Calculations on Ga$_3$Al$_2$As$_3$Sb$_2$ (Cm) with hybrid DFT (HSE06) yield an atomic volume of 25.2 Å³/atom.
With HSEsol, we obtain for Ta2MoPt (P4/mmm) an atomic volume of 16.3 Å³/atom.
With SevenNet-l3i5 (machine-learned potential), we obtain for a neutral Ag-on-Ga antisite in Ba4Ag2Ga (R-3m) (28-atom cell, from the pure elements) a formation energy E$_f$ of 0.08 eV.
Calculations on V$_6$Pd$_3$NiAg$_2$ (C2/m) with DFT (r2SCAN) yield a calculated electronic band gap of 0.00 eV.
Calculations on a neutral Cl vacancy in CsMnBiCl6 (P312) (27-atom cell) with DFT (r2SCAN) (remark: doubtful) yield a total magnetization of the cell of 14 μ_B.
Calculations on Y3Cu9ZnGa5 (C2/m) (close pair) with DFT (r2SCAN) yield a shortest Zn···Zn pair distance d$_{min}$ of 2.997 Å.
With DFT-PBEsol, we obtain for MgSn$_2$Pb$_2$Se$_5$ (Cm) an enthalpy of mixing ΔH$_{mix}$ from the C2/m end members MgPb$_4$Se$_5$ and MgSn$_4$Se$_5$ of 1.821 meV atom⁻¹.
With DFT-PBEsol, we obtain for ZrPd$_2$Sb (P6$_3$/mmc) an average DOS within approximately ±0.2 eV of the Fermi level of 0.630 states/eV per atom.
Calculations on a Ra dopant on a La site in a sheet of LaTlI (1 in 8) with hybrid DFT (HSE06) yield a calculated E$_{gap}$ (HOMO-LUMO) of 0.000 eV.
Calculations on a (101)-oriented surface of MgZr$_4$Rh$_5$ (P4/mmm) (12.7 Å film) with SOGGA yield an average DOS within approximately ±0.2 eV of the Fermi level of 0.794 states/eV per atom.
Calculations on a Ga dopant on a Si site in CaMnRuSi$_2$ (I$\bar{4}$m2) (1 in 10) with DFT (r2SCAN) yield a substitutional energy of 0.79 eV.
With optB88-vdW, we obtain for a neutral vacancy on the Sc sublattice in ScPd$_5$Te (P4/mmm) (28-atom cell) an average DOS within approximately ±0.4 eV of the Fermi level of 0.379 states/eV per atom.
With PET-OMat-S (machine-learned potential), we obtain for tetragonal potassium azide an elastic tensor component C$_{44}$ of 9.11 GPa, a ν$_{VRH}$ of 0.238, a polycrystalline longitudinal sound velocity of 4.324 km s⁻¹, a speed of sound (shear waves, polycrystal) of 2.537 km s⁻¹ and a θ$_D$ from elastic constants of 323.0 K. In the lab, it shows a C44 of 8.8 GPa (ultrasonic).
Calculations on a (10$\bar{1}$0)-oriented surface of wurtzite indium nitride (P6$_3$mc) (6.1 Å film) with DFT-PBEsol yield an ionisation energy of 5.24 eV.
With DFT-PBEsol, we obtain for a Hf dopant on a Zn site (site 2 of 2) in 4H-zinc sulfide (1 in 16) a substitutional energy of 1.78 eV.
Calculations on Tl$_2$MnSnCl$_6$ (R$\bar{3}$) with hybrid DFT (HSE06) (remark: not the ground state) yield a hole effective mass (harmonic mean over directions) of 0.513 m₀ and a largest atomic spin magnetic moment of 4.556 μ_B.